DFT (PBEsol) gives rock-salt CsF in Fm-3m a calculated E_g^dir of 5.638 eV.

r2SCAN+D3(BJ) predicts that PtHfSe4 in C2/m ((100) biaxial strain, ε_∥ = -1.5%, ε_⊥ = 0) (remark: doubtful: the gap is so narrow that the bands may be crossed or inverted) has a calculated E_g^dir of 0.563 eV.

WC gives MgAg2Sc in Fm-3m ((110) biaxial strain, ε = -2.4%) a density of states N(E) averaged over approximately E_F ± 0.2 eV of 0.657 states/eV per atom and an average v_F of 5.148 10⁵ m/s.

DFT (PBEsol) predicts that B2 MgAg in Pm-3m has a volume of 18 Å3/atom. Measurements on it find a volume of 18.00 Å³/atom (diffraction).

PET-OMat-S (machine-learned potential) predicts that SnInAg6 in P4/mmm ((001) biaxial strain, ε = +1.5%) has a strain energy per atom of 0.513 meV per atom and a mean in-plane stress σ_∥ (positive = tensile) of 0.231 GPa.

DFT (PBEsol) predicts that hcp Ir in P63/mmc (10 GPa) has a density of states N(E) averaged over approximately E_F ± 0.2 eV of 1.095 states/eV per atom.

r2SCAN meta-GGA gives Ge3SeTe2 in C2/m a formation enthalpy of 0.0 eV atom⁻¹.

DFT (PBE) gives Co4FeCrGe2 in R-3m a calculated E_g of 0.0 eV.

DFT (PBE) predicts that ordered Ge0.5Si0.5O2 in Fmmm has a cell parameter a of 5.467 Å, a b lattice parameter of 13.00 Å, a cell parameter along the c axis of 13.60 Å, a density ρ of 2.264 g cm⁻³, a nearest-neighbor distance averaged over all atoms of 1.667 Å and a minimum first-shell coordination distance d_min of O of 1.634 Å.

DFT (PBE) gives InNO4 in P3221 a volume of 10 Å3/atom.

DFT (PBE) gives ordered W0.5Mo1.5N in Cm ((001) biaxial strain, ε = -1.5%) a density of states N(E) averaged over approximately E_F ± 0.4 eV of 0.616 states/eV per atom, a strain energy per atom of 9.061 meV per atom and a mean in-plane stress σ_∥ (positive = tensile) of -7.422 GPa.

PET-MAD-S 1.6 (machine-learned potential) predicts that CsCl-type PbTe has a formation enthalpy of -0.3 eV atom⁻¹. Experiment gives PbTe (Fm-3m) a formation enthalpy of -70.7 kJ/mol (298 K).

DFT (PBEsol) predicts that AlGaIn2O6 in R3 ((11-20) biaxial strain, ε_∥ = +1.5%, ε_⊥ = 0) has a strain energy per atom of 5.283 meV per atom and a mean in-plane stress σ_∥ (positive = tensile) of 5.530 GPa.

r2SCAN meta-GGA gives GeSi3 in C2/m a cell parameter a of 12.88 Å, a b lattice parameter of 3.886 Å, a cell parameter along the c axis of 6.721 Å, a density ρ of 3.147 g cm⁻³, a nearest-neighbor distance averaged over all atoms of 2.361 Å and a lattice parameter β (conventional cell) of 100.0 deg.

MACE-MPA-0 (machine-learned potential) gives Zn2CdMgO4 in Cm an arithmetic mean of the Voigt and Reuss shear moduli of 30.61 GPa, an aggregate Young's modulus Y (VRH) of 83.80 GPa, a polycrystalline Poisson's ratio ν (Hill average) of 0.369, a speed of sound (longitudinal, polycrystalline) of 5.356 km/s, a polycrystalline shear wave velocity of 2.441 km/s and a Debye temperature derived from elastic moduli of 344.9 K.

DFT (PBEsol) predicts that NbTaAl2O8 in Cm (under uniaxial strain of +1% in the [100] direction) has a cell parameter a of 16.14 Å, a b lattice parameter of 3.598 Å, a cell parameter along the c axis of 4.931 Å, a density ρ of 5.288 g cm⁻³, a nearest-neighbor distance averaged over all atoms of 1.841 Å and a minimum first-shell coordination distance d_min of O of 1.778 Å.

DFT (PBE) gives InLiTl2Cl6 in P-3m1 a formation enthalpy of -1.3 eV atom⁻¹.

rev-vdW-DF2 predicts that CdGePBi in R3m (remark: without LO-TO splitting) has a maximum zone-center phonon frequency (no LO-TO splitting) of 370 cm-1.

PBE+D3(BJ) predicts that In4Te2SeS in P3m1 ((0001) biaxial strain, ε = -0.75%) has an electron band mass of 0.07 m₀.

WC gives NiTlO3 in R3c a density of states N(E) averaged over approximately E_F ± 0.4 eV of 0.391 states/eV per atom, a spin polarisation of the electronic states near the Fermi level of -4.83 % and a highest spin magnetic moment among all atomic sites of 0.364 μ_B.

DFT-LDA predicts that Zr2LaRbO6 in Amm2 has a reciprocal of the direction-averaged inverse hole effective mass of 1.357 m₀.

DFT (PBEsol) predicts that HgSnS2 in R-3m has a volume of 22 Å3/atom.

DFT (PBE) gives Al2Fe20MgB6 in Fm-3m a volume of 10 Å3/atom.

DFT (PBE) predicts that PdCoFe2 in Amm2 has a volume of 13 Å3/atom.